DFT results

- BiSb₅Se₆Te₃ [Cm, #8]: r²SCAN+D3(BJ) hole mass (harmonic mean over directions) 0.303 m_e
- Ir₁₁TaNb₄ [Ama2, #40], far pair: r²SCAN+SOC (remark: doubtful: it includes the strain energy of another functional's geometry) interaction energy of the pair (negative for attraction) 0.020 eV
- Y2NbFeSi2 [P-4m2]: r2SCAN (remark: doubtful) density of states within about 0.4 eV of the Fermi level 0.637 states/eV per atom
- rhombohedral BTO: LDA volume 12.3 Å³/atom [experiment: volume = 12.83 Å³/atom (diffraction)]